{"compound": "Ta₂WC₂Si", "space_group": "I4mm", "method": "MACE-MPA-0 (machine-learned potential)", "cell volume per atom [A^3/atom]": 13}
{"compound": "barium monoferrite (BaFe₂S₄)", "space_group": "I4/m", "method": "PBEsol+SOC", "maximum local spin moment [μ_B]": 2.890, "magnitude of the largest atomic orbital magnetic moment [μ_B]": 0.042}
{"compound": "ScPdAgZn", "space_group": "F-43m", "method": "MACE-MPA-0 (machine-learned potential)", "bulk modulus K [GPa]": 91}
{"compound": "In₂Te", "space_group": "R3̄m", "system": "P = 6 GPa", "method": "vdW-DF-cx", "density of states within about 0.2 eV of the Fermi energy [states/eV per atom]": 0.337}
{"compound": "CoCu₂In₂", "space_group": "P3m1", "system": "P = 8 GPa", "method": "hybrid DFT (HSE06)", "calculated electronic band gap [eV]": 0.0}
{"compound": "LaVO4", "space_group": "I41/a", "method": "DFT (r2SCAN)", "cell volume per atom [A^3/atom]": 13, "measured": "LaVO4 (P21/c): volume = 13.91 Å³/atom (diffraction)"}
{"compound": "BeCd₃Te₂Se₂", "space_group": "Cmm2", "method": "MACE-MPA-0+D3(BJ) (machine-learned potential)", "polycrystalline shear wave velocity [km s⁻¹]": 1.656, "Debye temperature derived from elastic moduli [K]": 182.7}
{"compound": "barium triselenide", "space_group": "P4̄2₁m", "method": "r2SCAN+D3(BJ)-ATM+SOC", "remark": "doubtful: it includes the strain energy of another functional's geometry", "ΔE_f [eV atom⁻¹]": -1.3}